compound; space group; system; method; remark; result; experiment
monoclinic ordered Ge0.25Si0.75O2; C2, No. 5; -; DFT (PBEsol); without LO-TO splitting; highest zone-center phonon frequency 1157 cm-1; -
monoclinic ordered Ge0.8Si0.2; C2/m, No. 12; -0.8% biaxial strain in the (100) plane; GFN1-xTB (tight binding); -; volume 23.6 Å³/atom; -
hexagonal Mo1 P1; P63/mmc, No. 194; +3% uniaxial strain along [1-100], other dimensions held; DFT (PBEsol); -; "energy relative to the unstrained cell 13.17 meV/atom; uniaxial stress, positive in tension 9.907 GPa"; -
Hg1 Pb1 Se2; -; nanosheet, +0.75% biaxial strain in its plane; DFT-LDA; -; "hole mass (harmonic mean over directions) 0.078 m_e; energy relative to the unstrained cell 0.849 meV/atom; mean in-plane stress, positive in tension 0.492 N/m"; -
monoclinic Co3 Cu2 Ta1; Cm, No. 8; -; WC; -; net magnetic moment 0.39 μB/atom; -
orthorhombic C2 Mn1 W1; Amm2, No. 38; -; revPBE; doubtful: it includes the strain energy of another functional's geometry; formation energy 0.65 eV/atom; -
orthorhombic Pd1 Si4 Ti1; Amm2, No. 38; -; DFT (PBE); -; density of states within about 0.2 eV of the Fermi level 0.601 states/eV per atom; -
cubic Ba1 Na1 Nb1 O6 Ti1; F-43m, No. 216; -; DFT (PBEsol); -; mean electron effective mass 0.47 m_e; -
In2GaAlS5O; Cm; -1.2% uniaxial strain along [010]; DFT (PBEsol); -; "energy relative to the unstrained cell 1.091 meV/atom; uniaxial stress, positive in tension -1.480 GPa"; -
hexagonal Mg1 S1; P63mc, No. 186; -; DFT (PBEsol); -; calculated band gap 3.32 eV; -
orthorhombic Mg2 Sc1 V1; Pmmm, No. 47; spins ferromagnetic; r2SCAN meta-GGA; -; "density of states within about 0.4 eV of the Fermi level 0.753 states/eV per atom; spin polarisation near the Fermi level 2.15 %; largest spin moment on one atom 2.776 μB"; -
rhombohedral N8 Sn1 Ti5; R-3m, No. 166; -; GLLB-SC; -; calculated band gap 1.99 eV; -
TaVO5; P21/m; +6.75% shear strain between [100] and [010]; DFT (PBEsol); doubtful; hole mass (harmonic mean over directions) 2.501 m_e; -
orthorhombic ordered In0.2Ga0.4Al0.4P; Imm2, No. 44; -1.2% biaxial strain in the (010) plane; GFN1-xTB (tight binding); -; "energy relative to the unstrained cell 2.845 meV/atom; mean in-plane stress, positive in tension -1.698 GPa"; -
monoclinic Be1 Ga2 O4; P21/m, No. 11; +2.4% biaxial strain in the (001) plane; DFT (PBE); -; volume 11.9 Å³/atom; -
VO2; -; sheet, on the lattice of WO2; PBE+U; -; work function 8.31 eV; -
trigonal F18 Na6 Ti1 V2; P-3m1, No. 164; -; PBE+U; -; formation energy -3.21 eV/atom; -
TiMo3S8; P-6m2; -; PBE+D3(BJ); -; "lattice constant a 3.181 Å; lattice constant c 23.91 Å; density 4.693 g/cm³; mean distance to the nearest neighbour 2.402 Å"; -
trigonal C1 Si5; P3m1, No. 156; -; RPBE; -; density of states within about 0.2 eV of the Fermi level 0.071 states/eV per atom; -
tetragonal H2 Rb1 Tl1; P4/mmm, No. 123; -; vdW-DF-C09; -; formation energy 0.05 eV/atom; -
Re3Cr3Pt2; Amm2; -; PET-OMat-S (machine-learned potential); -; volume 14.1 Å³/atom; -
trigonal C4 Ge2 Pb3 Sn3; P3m1, No. 156; -; r2SCAN+rVV10; -; density of states within about 0.4 eV of the Fermi level 0.213 states/eV per atom; -
monoclinic Hf1 O7 Ti1 Y2; Cm, No. 8; at 5 GPa; r2SCAN meta-GGA; -; calculated smallest direct gap 3.181 eV; -
rhombohedral Nb1 O6 Pb2 Zr1; R3m, No. 160; -; TPSS; doubtful: it includes the strain energy of another functional's geometry; energy relative to the Fm-3m structure -9.60 meV/atom; -
SiO2; P6422; +1.5% uniaxial strain along [1-100]; DFT (PBE); -; volume 14.1 Å³/atom; unstrained SiO2 (P6222): volume = 13.23 Å³/atom (diffraction)
tetragonal Al2 La1 O6 Y1; I-42m, No. 121; at 1.5 GPa; PBE+U; -; volume 10.7 Å³/atom; -
cubic B6 La1; Pm-3m, No. 221; at 10 GPa; PET-MAD-S 1.6 (machine-learned potential); without LO-TO splitting; highest zone-center phonon frequency 1177 cm-1; B6 La1 (Pm-3m) at ambient pressure: highest zone-centre phonon = 1262 cm⁻¹ (single crystal, A1g mode, highest of the Raman-active modes, Raman scattering)
rhombohedral Bi; R-3m; -; SevenNet-l3i5 (machine-learned potential); -; volume 36.9 Å³/atom; volume = 35.38 Å³/atom (diffraction)
hexagonal N8 Sn3 Ti3; P-6, No. 174; -; DFT (PBEsol); -; calculated band gap 1.53 eV; -
GeBi2S2Te2; R3m; -; rVV10; -; formation energy -0.06 eV/atom; -
tetragonal Ba1 Ca2 O9 Sn3; P4/mmm, No. 123; -; optB88-vdW; -; hole mass (harmonic mean over directions) 1.579 m_e; -
Fe1 I2; -; nanosheet, +2% biaxial strain in its plane; DFT (PBE); not the ground state; net magnetic moment 1.33 μB/atom; -